DFT results

According to DFT-r2SCAN, RbKBrI (P4/mmm) has a direction-averaged hole mass mh (harmonic mean) of 1.381 m0. According to CHGNet 0.3.0 (machine-learned potential), monoclinic CoNiO₂ (P2/m, #10) (remark: doubtful) has a mean atomic volume of 10 Å^3/atom. According to PET-MAD-S 1.6 (machine-learned potential), WZ AsIn (at 1 GPa) has a mean atomic volume of 28 Å^3/atom. Measurements on AsIn (F-43m) at ambient pressure find a volume of 27.79 Å³/atom (diffraction). According to DFT-PBEsol, trigonal BP₂Sc (P3̄m1, #164) has a ΔEf of -0.5 eV/atom. At the PET-OMat-S (machine-learned potential) level, Pb5STe4 (I4/mmm) (+1.5% biaxial strain in the (001) plane) shows a mean atomic volume of 35 Å^3/atom. At the TPSS level, rutile-type O₂W shows a density of states within about 0.2 eV of the Fermi energy of 0.296 states/eV per atom. At the rev-vdW-DF2 level, α-SeSn (Pnma, #62) (-0.8% biaxial strain in the (100) plane) shows a frequency of the lowest Γ-point optical mode (negative values denote imaginary frequencies) of 28.90 1/cm. At the DFT-PBEsol level, tetragonal NiSe (P4₂/mmc, #131) shows a mean atomic volume of 18 Å^3/atom. When NiSe (P63/mmc) is measured, the volume is 15.55 Å³/atom (diffraction).